Crystal; Symmetry; Case; Functional; Remark; Result; lab value
tetragonal RbMnP(101) slab; P4/nmm; 14.5 Å film; LDA; -; magnetic moment per atom 0.7 μB/atom; -
orthorhombic ZrNb2C2(100) slab; Immm; 6.4 Å film; HSE06; -; density of states N(E) averaged over approximately EF ± 0.2 eV 0.246 states/eV per atom; -
rhombohedral Ba4PtO6; R-3c; Nb dopant on a Pt site (Nb_Pt), 1 in 4; r²SCAN; doubtful; substitution energy E_sub -5.9 eV; -
orthorhombic Cs2RbMnO4(100) slab; Imm2; 9.4 Å film; r²SCAN+rVV10; -; electron affinity χ 1.7 eV; -
tetragonal MgTe; P4_2/mnm; -; WC; -; calculated energy band gap 2.3 eV; MgTe (F-43m): band gap 3.67 eV (2 K)
cubic Hf6PtSn; Pm-3; Cu dopant on a Pt site (Cu_Pt), 1 in 4; PBEsol; -; density of states N(E) averaged over approximately EF ± 0.4 eV 0.907 states/eV per atom; -
monoclinic SnSi2GeSe8; C2; -; LDA; doubtful; direction-averaged hole mass mh (harmonic mean) 0.562 m₀; -
rhombohedral Nb2Ti3C5; R-3m; N dopant on a C site (N_C) (site 2 of 3), 1 in 20; r²SCAN; -; density of states N(E) averaged over approximately EF ± 0.4 eV 0.289 states/eV per atom; -
Ti2W3C2N3; P3m1; neutral N vacancy (site 3 of 3), 40-atom cell; PBEsol; -; "average outward displacement of the defect's nearest neighbors 0.033 Å; largest host-atom relaxation distance 0.093 Å"; -
hexagonal KCuS; P6_3/mmc; neutral vacancy on the K sublattice (V_K), 24-atom cell; r²SCAN; -; "calculated widest DOS gap near the Fermi level EF 1.010 eV; calculated HOMO-LUMO energy gap ΔEHL 0.000 eV"; -
monoclinic BaPt2GeBi; P2_1/m; -; HISS+SOC; -; density of states N(E) averaged over approximately EF ± 0.2 eV 0.236 states/eV per atom; -
tetragonal Sr2AuAl7; P4mm; Ga dopant on an Al site (Ga_Al) (site 1 of 5), 1 in 28; r²SCAN; -; density of states N(E) averaged over approximately EF ± 0.4 eV 0.278 states/eV per atom; -
tetragonal SrMnRhGe2(100) slab; I-4m2; 4.1 Å film; PBEsol+DMFT; -; "max. long-lived d moment (PM state) 3.673 μB; highest instantaneous on-site magnetic moment of the d electrons 3.786 μB"; -
tetragonal TiIr2Ga; P4/mmm; Sn dopant on a Ga site (Sn_Ga), 1 in 8; r²SCAN-L; doubtful: it includes the strain energy of another functional's geometry; substitution energy E_sub 1.1 eV; -
trigonal Ga2Al2NP3; P3m1; -; HSE06; -; "calculated widest DOS gap near the Fermi level EF 0.946 eV; calculated HOMO-LUMO energy gap ΔEHL 0.946 eV"; -
tetragonal CrIrPt2; P4/mmm; Zn dopant on a Pt site (Zn_Pt), 1 in 16; GAM; -; "density of states N(E) averaged over approximately EF ± 0.4 eV 1.080 states/eV per atom; near-EF spin polarization 49.42 %; net magnetic moment of the simulation cell (spin only) 19.34 μB; largest atomic spin magnetic moment 2.829 μB"; -